Calculated properties

Within LDA, RuCo3 (space group P-6m2) (remark: doubtful: it includes the strain energy of another functional's geometry) is found to have a heat of formation of 0.11 eV per atom.
Hg3S2Se4Zn3 (space group Cm) was studied in MACE-MPA-0 (machine-learned potential), where its G_Hill equals 17.68 GPa, its E_VRH equals 47.43 GPa, its ν_H equals 0.341, its v_L (polycrystal) equals 3.416 km/s, its transverse acoustic velocity v_T in polycrystalline form equals 1.677 km/s and its Θ_D (elastic) equals 189.5 K.
Al2InN2P (space group P3m1) was studied in MS1, where its near-Fermi-level density of states (DOS, window half-width ≈ 0.2 eV) equals 0.057 states/eV per atom.
GeSn4S2Te3 (space group I4/mmm) was studied in PBEsol, where its lowest zone-center optical phonon frequency (negative if imaginary) equals -90.28 1/cm.
wurtzite magnesium telluride was studied in r²SCAN0, where its calculated bandgap equals 4.41 eV. Experiment gives it a band gap of 3.49 eV (β, wurtzite, direct).
4H-stannic sulfide (at p = 4 GPa) was studied in r²SCAN+rVV10, where its calculated bandgap equals 1.18 eV. In the lab, SnS2 (4-layer polytype, P63mc) at ambient pressure shows a band gap of 2.22 eV (optical absorption).
Within PBEsol, MoW2 (space group Cmcm) ((001) biaxial strain, ε = +2.4%) is found to have a mean atomic volume of 16.0 A^3/atom.
C6H12S2 (space group P-1) was studied in PET-OMAD-S+D3(BJ) (machine-learned potential) (remark: doubtful: it relaxed to a cell whose proportions differ from the given one's by over 8%), where its mean atomic volume equals 9.4 A^3/atom.
Ga5IrZr (space group P4/mmm) ((001) biaxial strain, ε = +2%) was studied in MACE-MPA-0 (machine-learned potential), where its mean atomic volume equals 17.7 A^3/atom.
Within PBEsol, C2La3Si2 (space group I4/mmm) is found to have a mean atomic volume of 20.7 A^3/atom.
BiGaPt2Zr2 (space group I-42d) was studied in PBEsol, where its conduction-band effective mass equals 0.82 m_0.
Within BEEF-vdW, AlCo2Ge (space group Fm-3m) is found to have a heat of formation of -0.33 eV per atom.
AgAlO8SSe (space group Cm) was studied in PBEsol, where its mean atomic volume equals 12.8 A^3/atom.
Within HSE06, CaO3Zn2 (space group Immm) is found to have a calculated E_g^dir of 3.608 eV.
Ba3Pd8Pt (space group R-3m) was studied in HSE06, where its calculated bandgap equals 0.00 eV.
HfO8SiZr2 (space group Pmmn) was studied in r2SCAN, where its mean atomic volume equals 11.4 A^3/atom.